Simulation summary

PET-MAD-S 1.6 (machine-learned potential) gives Sr4Ag4AsPBi2 (P3m1, no. 156) (superlattice with 2/2 periodicity) a volume of 27 Å³/atom.

r²SCAN predicts that Ti3Nb3Si2 (Pmm2, no. 25) (superlattice with 1/1 periodicity) has a volume of 16 Å³/atom.

HSE06 predicts that NiAs-type SnCu has a volume of 19 Å³/atom. In experiments on it, the volume is 19.33 Å³/atom (diffraction).

r²SCAN gives Ti4SnSb (P-6m2, no. 187) (superlattice with 1/1 periodicity) a volume of 18 Å³/atom.

LDA gives ordered Mg0.5Zn0.5O (P3m1, no. 156) (superlattice with 1/1 periodicity) a volume of 12 Å³/atom.

SevenNet-0 (machine-learned potential) predicts that Cu2InGaO4 (R-3m) (1 + 1 superlattice) has a volume of 13 Å³/atom.

PBEsol gives PdPtSi (P6_3mc, no. 186) a volume of 15 Å³/atom.

WC predicts that Ta2RhAuCo2Cd2 (P-4m2) (1 + 1 superlattice) has a volume of 15 Å³/atom.

PBEsol gives Ti2Ge (I4/mcm) a volume of 16 Å³/atom.

HSE06+D3 gives ZrTiCl4Br4 (P-1, no. 2) (superlattice with 2/2 periodicity) a volume of 31 Å³/atom.

PBEsol predicts that Cu2GeSSe2 (Cmc2_1, no. 36) has a volume of 20 Å³/atom.

PET-OMat-S (machine-learned potential) gives TiFeIrGa (F-43m, no. 216) a volume of 14 Å³/atom.